Computed values

Within PBE, Va_O^{0} (site 3 of 4) in Fe2TeSO8F2 (C2, monoclinic) (28-atom cell, from the pure elements) (remark: doubtful: it includes the strain energy of another functional's geometry) is found to have a defect formation energy of 1.97 eV.
The (110) face of vacancy-ordered double perovskite cesium hexachloroplumbate(IV) (11.5 Å film) was studied in MACE-MPA-0 (machine-learned potential), where its surface energy equals 0.06 J m-2.
Within LDA, Sn_i^{0} in SnZnSe2 (R3m, rhombohedral) (28-atom cell, from the pure elements) (remark: doubtful: it includes the strain energy of another functional's geometry) is found to have a defect formation energy of 0.50 eV.
Within revTPSS, the (010) face of TaNbP4 (Cm, monoclinic) (8.1 Å film) (remark: doubtful: it includes the strain energy of another functional's geometry) is found to have a surface energy of 2.11 J m-2.
Within HSE06@PBE, the (11-20) face of K2Pb2PSb (P3m1, trigonal) (4.4 Å film) is found to have a theoretical band gap of 1.26 eV.
The (110) face of body-centered cubic molybdenum (4.4 Å film) was studied in PBEsol, where its average nearest-neighbour interatomic distance equals 2.532 Å, its geometric slab thickness excluding atomic radii equals 1.992 Å and its min. internuclear distance equals 2.532 Å.
Within r²SCAN, Va_O^{0} in cubic rhenium trioxide (32-atom cell) is found to have an average outward movement of the atoms coordinating the defect site of 0.006 Å and a maximum host-atom displacement of 0.080 Å.
Within RPBE, NbAl12 (Im-3, cubic) is found to have a density of states within about 0.4 eV of the Fermi energy of 0.463 states/eV per atom.
Within HSE06, Fe substituting for Si (site 1 of 2) in ScSi2NbO8 (I-4m2) (1 in 6) is found to have a theoretical width of the largest electronic gap close to EF of 2.246 eV, a theoretical energy of the lowest unoccupied state relative to the highest occupied state of 0.000 eV, a total magnetization of the cell of 4 μ_B and a largest atomic spin magnetic moment of 3.434 μ_B.
Within GLLB-SC, cotunnite (lead chloride) is found to have a theoretical band gap of 6.28 eV. In experiments on it, the band gap is 4.86 eV (probably a direct gap, at an unstated temperature, from optical spectra, on microcrystals embedded in NaCl).
Within r²SCAN, LaY5Al2O12 (Cm, monoclinic) is found to have a formation enthalpy of -3.78 eV/atom.
The (010) face of TiTaAl4 (Amm2, orthorhombic) (5.9 Å film) was studied in PBEsol, where its density of states within about 0.2 eV of the Fermi energy equals 0.646 states/eV per atom.
The (010) face of TaW (Cmmm, orthorhombic) (18.5 Å film) was studied in PBE, where its surface energy equals 2.73 J m-2.
Within Stillinger-Weber (force field), HgZnTe2 (P-4m2, tetragonal) is found to have a bulk modulus of 47 GPa.
Sn4As3 (R-3m, rhombohedral) was studied in PBEsol, where its a-axis length equals 4.084 Å, its length of lattice vector c equals 35.86 Å, its density equals 6.728 g/cm³, its average nearest-neighbour interatomic distance equals 2.802 Å and its min. internuclear distance equals 2.763 Å. In the lab, it shows a = 4.087, c = 36.045 Å (X-ray diffraction).
Cu_i^{0} in MgZnO2 (P3m1, trigonal) (36-atom cell, from the pure elements) was studied in PET-OMat-S (machine-learned potential), where its defect formation energy equals 3.66 eV.